As2O3 (P21/c): theory against experiment

Volume: calculated: DFT-PBE 18.96 Å³/atom | experiment: 16.34 Å³/atom (298 K, diffraction)